Calculated properties

formula  symmetry  functional  volume per atom [A^3/atom]  experimental value
Ga2Mg4SiB2  P-6m2, hexagonal  r2SCAN meta-GGA  16  -
kesterite SnZnAg2S4  -  r2SCAN+rVV10  23  -
Li7N2H  R-3m, rhombohedral  r2SCAN+rVV10  11  -
MnNiBi2O6  C2/c, monoclinic  r2SCAN+U  12  -
ordered Sn0.75Ge0.25O2  Cmmm, orthorhombic  r2SCAN meta-GGA  11  -
Ti2Ni-type NiHf2  -  r2SCAN meta-GGA  18  NiHf2 (I4/mcm): volume = 17.95 Å³/atom (diffraction)
Mo2InAgO8  P2/c, monoclinic  HSE06 hybrid DFT  13  -
PdBa4As2  I-42d, tetragonal  r2SCAN+rVV10  34  -